compound & symmetry & case & theory & remark & result & expt. \\
\hline
BaSrLa2N2Se2 & Pc & - & PET-OMat-S (machine-learned potential) & - & transverse speed of sound in a polycrystal 2.033 km/s; elastic Debye temperature 219.0 K & - \\
HfCl2Br2 & P2/c & La substituting for Hf, 1 in 6 & optB88-vdW & doubtful: it includes the strain energy of another functional's geometry & substitution energy 0.45 eV & - \\
ScIrCoB$_{2}$ & I$\bar{4}$m2, #119 & - & HSE12s & - & density of states within about 0.4 eV of the Fermi level 0.313 states/eV per atom & - \\
HfTiO4 & P4/nbm & - & DFT (PBEsol) & - & calculated band gap 2.98 eV & HfTiO4 (orthorhombic, Pbcn): optical gap = 3.42 eV (nanostructure, nanocrystalline sputtered film, allowed indirect transition, optical transmission) \\
Ta$_{5}$Mo$_{4}$Ni(110) surface & P4/mmm, #123 & 4.5 Å thin film & SevenNet-0 (machine-learned potential) & - & surface energy 2.23 J/m2 & - \\
Ba$_{3}$Au$_{2}$Ge$_{4}$ & - & slab cut parallel to the (001) plane, approximately 9 Å thick, indexed in the unit cell of the ordered structure & rev-vdW-DF2 & - & work function 3.49 eV & - \\
SrMg$_{2}$Y(110) surface & P4/mmm, #123 & 13.9 Å thin film & DFT (PBEsol) & - & density of states within about 0.2 eV of the Fermi level 1.268 states/eV per atom & - \\
YCuOSe & P4/nmm & (100) surface, 9.6 Å film & DFT (PBEsol) & - & calculated band gap 0.95 eV & bulk YCuOSe (tetragonal layered LaCuOS-type, P4/nmm): band gap = 2.58 eV (powder, diffuse reflectance) \\
rock-salt zinc oxide & Fm$\bar{3}$m, #225 & sodium atom occupying a zinc lattice site (NaZn), on 1 of 27 sublattice sites & r²SCAN+rVV10 & doubtful & substitution energy 0.78 eV & - \\
Ti$_{6}$Ni$_{2}$N(100) surface & C2/m, #12 & 10.1 Å thin film & r2SCAN meta-GGA & - & density of states within about 0.2 eV of the Fermi level 1.141 states/eV per atom & - \\
ordered In$_{0.6}$Ga$_{0.4}$As$_{0.5}$P$_{0.3}$Sb$_{0.2}$ & Cm, #8 & - & SevenNet-l3i5+D3(BJ) (machine-learned potential) & - & bulk modulus 56 GPa & - \\
AuBiO$_{2}$ & - & slab cut parallel to the (001) plane, thickness ≈ 12 Å, indices referred to the ordered cell, Y substituted for the outermost Bi & HISS & - & calculated band gap 2.89 eV & - \\
In4GaP4As & I-4m2 & (100) surface, 6.2 Å film & PBEsol+D3 & doubtful: it includes the strain energy of another functional's geometry & surface energy 0.88 J/m2 & - \\
ordered MoS$_{1.25}$Se$_{0.5}$Te$_{0.25}$ & - & 2D slab & HSE06 hybrid DFT & - & calculated widest gap near the Fermi level 2.058 eV; calculated gap between filled and empty levels 2.058 eV & - \\
X2-yttrium orthosilicate & C2/c, #15 & - & MACE-MPA-0 (machine-learned potential) & - & formation energy -3.52 eV/atom & formation enthalpy = -2868 kJ/mol (high-temperature drop solution calorimetry) \\
Sb$_{4}$Te$_{3}$SeBr$_{4}$ & P3m1, #156 & - & MACE-MPA-0+D3(BJ) (machine-learned potential) & - & volume 33.1 Å³/atom & - \\